Computed values

At the r2SCAN meta-GGA level, scheelite calcium tungstate shows a density-of-states mass of the electrons of 3.74 mₑ, an electron mass in the lightest direction of 3.10 mₑ, an electron mass in the heaviest direction of 6.26 mₑ, an electrons' distance to the next band at their edge of 0.46 eV, a density-of-states mass of the holes of 6.41 mₑ and a hole mass in the lightest direction of 2.26 mₑ.
Experimentally, LaPdSi3 (I4mm) has a superconducting temperature of 2.6 K (BaNiSn3 type). According to anisotropic Eliashberg theory in r²SCAN, LaPdSi3 (I4mm) has a superconducting temperature by anisotropic Eliashberg theory in r2SCAN of 0.5 K.
At the r²SCAN+rVV10 level, bromine trichloride (BrCl3) (R-3, No. 148) shows a density of 2.70 g/cm³, an energy above competing phases of 65 meV/atom and a cohesive energy of 1.46 eV/atom.
According to r²SCAN+rVV10, AuTl (Fm-3m, No. 225) has an energy of formation of 0.03 eV per atom.
At the r²SCAN+D4, averaged at 300 K level, Ge5Te4Se (R3m) shows a mean hole mass of 0.48 mₑ.
According to HSE06 hybrid DFT, AgCa3Na2Sb3 (Amm2, No. 38) has a volume of 27.6 Å³ per atom.
According to DD-r²SCANH with spin-orbit coupling, Li2Se2Zn (P3m1, No. 156) has a calculated band gap of 3.01 eV.
At the phonons alone in r²SCAN, at 300 K level, Ca2CdPt2 (Immm, No. 71) shows a mean free path of electrons at 300 K in r2SCAN of 14.9 nm.
According to r²SCAN+rVV10, BiZr (Pm-3m, No. 221) has a density of 10.42 g/cm³, an energy above competing phases of 195 meV/atom, a cohesive energy of 4.58 eV/atom and a states at Fermi level of 1.05 per eV per atom.
At the HSE06 hybrid DFT level, AuBiO2 (P21/m, No. 11) shows a calculated least direct gap of 2.45 eV.
In the lab, Tl2Hg3S4 (C2/c) shows an optical gap of 2.05 eV (at an unstated temperature). At the DD-RSH-CAM with spin-orbit coupling level, Tl2Hg3S4 (C2/c) shows a calculated band gap of 2.37 eV.
According to r2SCAN meta-GGA, CaNi3Zn2 (P6/mmm) has a volume of 14.5 Å³ per atom.
At the HSE06 hybrid DFT level, LiNa2P (P63/mmc, No. 194) shows a calculated least direct gap of 1.54 eV.
At the HSE06 with spin-orbit coupling level, BiGaPo (R-3m, No. 166) shows a band gap by HSE06 with spin-orbit coupling of 0.00 eV and a topological band gap by HSE06 of 0.00 eV.
Measurements on Cu2S (Fm-3m) find a density of 5.6 g/cm³ (β, cubic CaF2 type). Measurements on Cu2S (phase not stated) find a cohesive energy of 3.55 eV per atom (heats of formation). At the r2SCAN meta-GGA level, cubic copper(I) sulfide shows a density of 6.26 g/cm³, an energy above competing phases of 97 meV/atom, a cohesive energy of 3.71 eV/atom and a states at Fermi level of 0.01 per eV per atom.
According to r2SCAN meta-GGA, B2LaN2Th (C2/m, No. 12) has a density of 8.44 g/cm³, an energy above competing phases of 24 meV/atom, a cohesive energy of 6.61 eV/atom and a states at Fermi level of 0.19 per eV per atom.